Simulation summary

WNbC2 (R-3m) was studied in PBE, where its density of states within about 0.2 eV of the Fermi level equals 0.442 states/eV per atom.
Within PBEsol, Co2PtPd2Ni3 (Pmm2) (+3% shear strain between [001] and [100]) is found to have a density of states within about 0.2 eV of the Fermi level of 1.438 states/eV per atom, a spin polarisation near the Fermi level of -73.69 %, a largest spin moment on one atom of 1.871 μB, an energy relative to the unstrained cell of 4.391 meV/atom and a shear stress of 3.844 GPa.
NbMoAs4 (Cm) (-1.2% uniaxial strain along [010]) was studied in RPBE+SOC, where its density of states within about 0.2 eV of the Fermi level equals 0.473 states/eV per atom.
TiP-type zirconium monoarsenide (No. 194) was studied in WC, where its density of states within about 0.2 eV of the Fermi level equals 0.307 states/eV per atom, its shear modulus (Hill average) equals 71.72 GPa, its Young's modulus (Hill average) equals 182.0 GPa, its elastic constant C11 equals 190.5 GPa, its elastic constant C12 equals 90.02 GPa and its elastic constant C13 equals 101.8 GPa.
As measured, unstrained CrAu4 (Au4X structure, I4/m) has an ordered moment of 3.2 μB (for Cr, literature magnetic measurement). CrAu4 (No. 87) (under uniaxial strain of -1% in the [100] direction) was studied in PBEsol, where its density of states within about 0.2 eV of the Fermi level equals 0.513 states/eV per atom, its spin polarisation near the Fermi level equals 30.50 % and its largest spin moment on one atom equals 3.574 μB.
HfNbC2 (No. 123) was studied in PBEsol, where its density of states within about 0.2 eV of the Fermi level equals 0.298 states/eV per atom, its mean Fermi velocity equals 7.084 10⁵ m/s, its Drude plasma energy (mean over directions) equals 6.074 eV, its Drude plasma energy (in the basal plane) equals 5.865 eV, its Drude plasma energy (along c) equals 6.472 eV and its resistivity times mean free path, ρλ (mean over directions) equals 10.02 10⁻¹⁶ Ω m².
NbBiBr (No. 156) was studied in LDA (VWN), where its density of states within about 0.2 eV of the Fermi level equals 0.650 states/eV per atom and its mean Fermi velocity equals 3.852 10⁵ m/s.
Within LDA, VSn2S6 (No. 164) (biaxial ε_∥ = +2%, (0001) plane) is found to have a density of states within about 0.2 eV of the Fermi level of 0.387 states/eV per atom, a spin polarisation near the Fermi level of 80.96 % and a largest spin moment on one atom of 1.506 μB.
ordered Hf0.2Ti0.8N (No. 166) (biaxial ε_∥ = +1%, (0001) plane) was studied in PBE, where its density of states within about 0.2 eV of the Fermi level equals 0.416 states/eV per atom.
B4NAsSb2 (R3m) was studied in r2SCAN, where its density of states within about 0.2 eV of the Fermi level equals 0.083 states/eV per atom.
Within PBEsol, CoNiGe2 (No. 31) is found to have a density of states within about 0.2 eV of the Fermi level of 0.368 states/eV per atom.
Within PBEsol, RuCoAl2 (No. 123) (biaxial ε_∥ = -2.4%, (001) plane) is found to have a density of states within about 0.2 eV of the Fermi level of 0.517 states/eV per atom, a mean Fermi velocity of 4.221 10⁵ m/s, an energy relative to the unstrained cell of 15.89 meV/atom and a mean in-plane stress, positive in tension of -8.485 GPa.
Within PBEsol, KFe2As2 (I4/mmm) is found to have a density of states within about 0.2 eV of the Fermi level of 0.859 states/eV per atom, a spin polarisation near the Fermi level of -65.74 % and a largest spin moment on one atom of 0.880 μB.
Within r²SCAN+rVV10, MnAsTe3 (No. 12) is found to have a density of states within about 0.2 eV of the Fermi level of 0.306 states/eV per atom and a largest spin moment on one atom of 3.384 μB.
HfZrNb2N4 (No. 47) (biaxial ε_∥ = +2.25%, (100) plane) was studied in PBEsol, where its density of states within about 0.2 eV of the Fermi level equals 0.457 states/eV per atom.
MnCdO2 (No. 123) (lattice parameters set to MgCdO2 values) was studied in PBE, where its density of states within about 0.2 eV of the Fermi level equals 0.107 states/eV per atom, its spin polarisation near the Fermi level equals 82.02 % and its largest spin moment on one atom equals 4.479 μB.